Computed values

When tetragonal CoMn₄B₂P (I4/mcm, tetragonal) is calculated with DFT-PBE, the E_form is -0.4 eV atom⁻¹.
When monoclinic Cu₅Ni (C2/m, monoclinic) is calculated with vdW-DF, the E_form is 0.0 eV atom⁻¹.
When hexagonal Co₃Pd₃GeSi₂ (P6̄, hexagonal) is calculated with RPBE (remark: doubtful: it includes the strain energy of another functional's geometry), the E_form is -0.3 eV atom⁻¹.
We ran PBEsol+D3(BJ) on rhombohedral MgSiCSe (R3m, rhombohedral) (remark: doubtful: it includes the strain energy of another functional's geometry) and found that its E_form is 0.2 eV atom⁻¹.
We ran DFT-PBEsol on tetragonal InTiN₂ (P4/mmm, tetragonal) and found that its E_form is -0.5 eV atom⁻¹.
When orthorhombic Sb₂CoAlO₆ (Pmm2, orthorhombic) is calculated with DFT (LDA) (remark: doubtful: it includes the strain energy of another functional's geometry), the E_form is -1.7 eV atom⁻¹.
We ran rVV10 on orthorhombic ReMo₃S₈ (Pmm2, orthorhombic) and found that its E_form is -0.8 eV atom⁻¹.
When willemite-II silicon nitride (I4̄3d, cubic) is calculated with DFT-PBEsol, the E_form is -1.2 eV atom⁻¹. When Si3N4 (β, P63) is measured, the formation enthalpy is -827.8 kJ/mol.
We ran PW91 on SrZrO3 (R3m) (remark: doubtful: it includes the strain energy of another functional's geometry) and found that its E_form is -3.4 eV atom⁻¹. When SrZrO3 (orthorhombic perovskite, Pnma) is measured, the formation enthalpy is -1768 kJ/mol (powder, 298.15 K, emf third-law analysis combined with binary oxide data).
We ran DFT-PBEsol on tetragonal BaSrF₄ (P4/mmm, tetragonal) and found that its E_form is -3.9 eV atom⁻¹.
We ran DFT-r2SCAN on orthorhombic cobalt arsenide (CoAs) (Cmc2₁, orthorhombic) (remark: doubtful: it includes the strain energy of another functional's geometry) and found that its E_form is -0.2 eV atom⁻¹. Experimentally, CoAs (CoP type, Pnma) has a formation enthalpy of -13.6 kcal/mol (298 K).
We ran MACE-MPA-0 (machine-learned potential) on orthorhombic GaScB₂N₄ (Amm2, orthorhombic) and found that its E_form is -0.7 eV atom⁻¹.
We ran MACE-MPA-0 (machine-learned potential) on tetragonal beta-bismuth(III) oxide and found that its E_form is -1.4 eV atom⁻¹. When Bi2O3 (P21/c) is measured, the formation enthalpy is -1.19 eV/atom.
We ran DFT (LDA) on rock-salt niobium monocarbide and found that its E_form is -0.7 eV atom⁻¹. Experimentally, it has a formation enthalpy of -134.9 kJ/mol, or -0.6991 eV/atom (298 K).
We ran DFT-PBE on K2TaNbO6 (C2) and found that its E_form is -2.5 eV atom⁻¹.
When trigonal Mn₂Pb₂Te₅ (P3̄m1, trigonal) is calculated with r2SCAN+rVV10 (remark: doubtful: it includes the strain energy of another functional's geometry), the E_form is -0.4 eV atom⁻¹.
When B20 iron monosilicide is calculated with MACE-MPA-0 (machine-learned potential), the E_form is -0.5 eV atom⁻¹. When it is measured, the formation enthalpy is -78.659 kJ/mol (298 K).
When tetragonal Ni₂CaB₂O₆ (I4̄2m, tetragonal) is calculated with PBE+U, the E_form is -2.4 eV atom⁻¹.
When tetragonal PZT 50/50 (Pb₂ZrTiO₆) (P4/mmm, tetragonal) (P4/mmm starting geometry) is calculated with DFT-r2SCAN, the E_form is -2.6 eV atom⁻¹.
When Pb4Te3Se (Pm-3m) is calculated with DFT-PBEsol, the E_form is -0.4 eV atom⁻¹.
We ran PET-OMat-S (machine-learned potential) on Sn2Ge5Pb (R3m) and found that its E_form is 0.1 eV atom⁻¹.
When rhombohedral Al₂Cu₃Ni₃ (R3̄m, rhombohedral) is calculated with DFT-r2SCAN (remark: doubtful: it includes the strain energy of another functional's geometry), the E_form is -0.3 eV atom⁻¹.
When tetragonal Ni₃Co₃FeMn (P4mm, tetragonal) is calculated with DFT-PBE, the E_form is 0.0 eV atom⁻¹.
We ran RPBE on cubic Al₂PSb (F4̄3m, cubic) (remark: doubtful: it includes the strain energy of another functional's geometry) and found that its E_form is -0.3 eV atom⁻¹.